First-principles data

According to SevenNet-0 (machine-learned potential), MoPdTe4 in P21/c has a bulk elastic modulus of 66 GPa.
At the GGA-PBEsol level, Mn5Ga in No. 65 shows a bulk elastic modulus of 225 GPa.
According to PET-OMAD-S (machine-learned potential), B-Nb2O5 in No. 15 has a V/N of 12.0 Å³/atom. In the lab, it shows a volume of 11.91 Å³/atom (diffraction).
At the SG4 level, SnMo3SSe7 in No. 156 (remark: doubtful: it includes the strain energy of another functional's geometry) shows a formation energy of -0.50 eV atom⁻¹.
According to r²SCAN, beta-W (uniaxially strained by -2% along [111]) has a total energy per atom referenced to zero strain of 6.182 meV atom⁻¹ and a uniaxial normal stress (compression negative) of -5.965 GPa.
At the TPSS level, TaVO5 in Pmc21 (remark: doubtful: it includes the strain energy of another functional's geometry) shows a formation energy of -2.43 eV atom⁻¹.
According to PET-OMat-S (machine-learned potential), LiMnIrO6 in No. 162 has a highest phonon frequency at q = 0 for the cell used in the calculation of 619.4 cm⁻¹ and an energy relative to the P312 ordering of 60.31 meV atom⁻¹.
At the LDA+U level, Ba2Ag2ZnO2S2 in No. 139 shows a V/N of 17.3 Å³/atom.
According to rVV10, IrSnTe4 in No. 10 has a bulk elastic modulus of 49 GPa.
At the r²SCAN level, ordered Ga2Sb1.5As3.5 in No. 146 (remark: doubtful: the gap is so narrow that the bands may be inverted) shows a hole effective mass (harmonic mean over directions) of 0.309 m0.
According to DFT-LDA, AsSCl in No. 2 (remark: doubtful: it includes the strain energy of another functional's geometry) has a formation energy of -0.48 eV atom⁻¹.
According to PET-OMAD-S (machine-learned potential), Ti3C2N in No. 71 has a formation energy of -1.32 eV atom⁻¹.
At the r²SCAN level, CsVCl3 in No. 194 (remark: doubtful: the run may have ended in a false, metastable or unconverged electronic or spin state) shows a net spin moment of 0.45 μB per atom.
At the PBE+U level, Fe2GaAsO6 in R3 shows a V/N of 11.0 Å³/atom.
At the N12 level, SnGe3Se2Te2 in No. 160 (-2.25% [1-100] uniaxial strain, lateral dimensions fixed) shows a calculated VBM–CBM gap of 0.22 eV.
At the LDA+SOC level, UNi4Zn in No. 216 (+1.6% equibiaxial strain in (001)) shows a DOS near EF (about ±0.2 eV) of 1.241 states/eV per atom, a total energy per atom referenced to zero strain of 4.978 meV atom⁻¹ and a direction-averaged in-plane stress σip (positive for tension) of 3.773 GPa.